Computed values

Crystal; Symmetry; System; Method; Remark; Result; expt.
lead hafnium zirconium oxide Pb2HfZrO6; R3m; uniaxially strained by +0.5% along [11-20]; DFT-PBE; doubtful; reciprocal of the direction-averaged inverse hole effective mass 0.749 m₀; -
intermetallic NbRe5; Cmmm; -; PET-OMAD-S (machine-learned potential); -; V/N 15 A^3/atom; -
monoclinic CsH2PO4; P2_1/m; +0.75% (001) biaxial strain; DFT-PBE; -; conduction-band effective mass 0.48 m₀; -
β-Ga2Se3; Cc; -; GLLB-SC; -; conduction-band effective mass 0.18 m₀; -
intermetallic Cu3Al; P-3m1; -; SevenNet-0 (machine-learned potential); -; V/N 13 A^3/atom; -
MnSiN2; Pna2_1; -; DFT-PBE; -; largest local magnetic moment (spin contribution) 3.633 Bohr magnetons; -
GeSi2N4; I-42d; -; DFT-PBEsol; doubtful: it includes the strain energy of another functional's geometry; ΔH_f -0.9 eV per atom; -
Ga2NSb; R3m; -; DFT-PBE; -; "ρ_calc 5.739 g cm⁻³; mean nearest-neighbour distance 2.175 angstrom; a 3.707 angstrom; unit-cell edge length c 20.07 angstrom; mean N-site bond distance (CN = 4) 2.130 angstrom"; -
stannite Cu2MnSnS4; -; +1.5% (001) biaxial strain; HSEsol; -; total magnetic moment per atom 0.6 Bohr magnetons per atom; unstrained Cu2MnSnS4 (I-42m): saturation moment per atom 0.5875 μB (in a saturating field, 1.4 K, vibrating-sample magnetometry)
rubidium tantalum niobium oxide Rb2TaNbO6; Fm-3m; P = 2.5 GPa; DFT (LDA); -; computed lowest direct bandgap 1.721 eV; -
rock-salt NaCl; -; uniaxially strained by +1.5% along [111]; PBEsol+D3; -; computed energy gap 4.9 eV; unstrained NaCl (rock-salt, Fm-3m): band gap 8.5 eV (approximate)
Si5GeN8; Cc; -; DFT-PBEsol; doubtful; reciprocal of the direction-averaged inverse hole effective mass 1.410 m₀; -